DFT results

- Hf5 K4 O12 [#164]: HSE06, on the structure from r2SCAN high-frequency dielectric constant (HSE06) 3.49
- palmierite-type Ba3Nb2O8: HSE06, on the structure from r2SCAN high-frequency dielectric constant (HSE06) 3.43
- zincblende cobalt(II) oxide: HSE06, on the structure from r2SCAN+U high-frequency dielectric constant (HSE06) 4.45; vs measured: CoO (Fm-3m): electronic permittivity 4.98 (295 K, infrared reflectivity)
- Ni2 O6 Sb1 Tl1 [#146]: HSE06, on the structure from r2SCAN+U high-frequency dielectric constant (HSE06) 4.85
- wolframite-type manganese molybdate: HSE06, on the structure from r2SCAN+U high-frequency dielectric constant (HSE06) 5.53
- antifluorite lithium telluride: HSE06, on the structure from r2SCAN+rVV10 high-frequency dielectric constant (HSE06) 4.64
- Mn3 Ni2 O8 [#12]: HSE06, on the structure from r2SCAN+U high-frequency dielectric constant (HSE06) 6.18
- Ge1 O5 Sn1 Sr1 [#15]: HSE06, on the structure from r2SCANh high-frequency dielectric constant (HSE06) 3.30
- Bi2TiO5 [Cmc21]: HSE06, on the structure from r2SCAN+rVV10 high-frequency dielectric constant (HSE06) 4.92
- B1 Cl2 K1 O3 Zn2 [#155]: HSE06, on the structure from r2SCAN high-frequency dielectric constant (HSE06) 2.33
- iron(II) titanate [#2]: HSE06, on the structure from r2SCAN+U high-frequency dielectric constant (HSE06) 5.27
- monoclinic gallium(III) oxide: HSE06, on the structure from r2SCAN high-frequency dielectric constant (HSE06) 3.59; vs measured: electronic permittivity 3.72 (square of refractive index)
- Lu1 Mo1 O4 [#2]: HSE06, on the structure from r2SCANh high-frequency dielectric constant (HSE06) 4.89
- tetragonal SrHfO3 [I4/mcm]: HSE06, on the structure from r2SCAN high-frequency dielectric constant (HSE06) 3.88
- Al1 Cu1 Ge1 Se4 [#82]: HSE06, on the structure from r2SCANh high-frequency dielectric constant (HSE06) 7.08
- Ba3Sc2F12 [P4/mbm]: HSE06, on the structure from r2SCAN high-frequency dielectric constant (HSE06) 2.37
- Ba2 F7 Y1 [#15]: HSE06, on the structure from r2SCAN high-frequency dielectric constant (HSE06) 2.45
- BiNi2InO6 [R3]: HSE06, on the structure from r2SCAN+U high-frequency dielectric constant (HSE06) 5.22
- bixbyite scandia: HSE06, on the structure from r2SCAN high-frequency dielectric constant (HSE06) 3.93; vs measured: electronic permittivity 4 (from n squared)
- tribarium silicate [#140]: HSE06, on the structure from r2SCAN+rVV10 high-frequency dielectric constant (HSE06) 3.44
- baddeleyite-type niobium oxynitride: HSE06, on the structure from r2SCANh high-frequency dielectric constant (HSE06) 8.34
- dipotassium tungstate [#12]: HSE06, on the structure from r2SCAN high-frequency dielectric constant (HSE06) 2.48
- chalcopyrite LiGaTe2 [I-42d]: HSE06, on the structure from r2SCAN high-frequency dielectric constant (HSE06) 6.39
- hafnia [#60]: HSE06, on the structure from r2SCAN+rVV10 high-frequency dielectric constant (HSE06) 4.13; vs measured: HfO2 (phase not stated): electronic permittivity 4 (from refractive index squared)
- magnesium orthogermanate [#227]: HSE06, on the structure from r2SCAN high-frequency dielectric constant (HSE06) 3.10
- rutile TiO2 [P42/mnm]: HSE06, on the structure from r2SCAN high-frequency dielectric constant (HSE06) 6.04; vs measured: electronic permittivity 7.37 (rutile, weighted mean over directions)
- As4 O12 Sn1 [#60]: HSE06, on the structure from r2SCAN high-frequency dielectric constant (HSE06) 3.00
- GaTiTaO6 [P42nm]: HSE06, on the structure from r2SCAN high-frequency dielectric constant (HSE06) 4.97
- Ba3 Hf2 O7 [#139]: HSE06, on the structure from r2SCANh high-frequency dielectric constant (HSE06) 3.96
- Hf1 O4 Sn1 [#13]: HSE06, on the structure from r2SCAN high-frequency dielectric constant (HSE06) 4.02
- Cd1 Mg2 Se2 Te1 [#36]: HSE06, on the structure from B3LYP high-frequency dielectric constant (HSE06) 5.07
- zincblende aluminum phosphide: HSE06, on the structure from r2SCAN high-frequency dielectric constant (HSE06) 7.21; vs measured: electronic permittivity 7.5 (zinc-blende)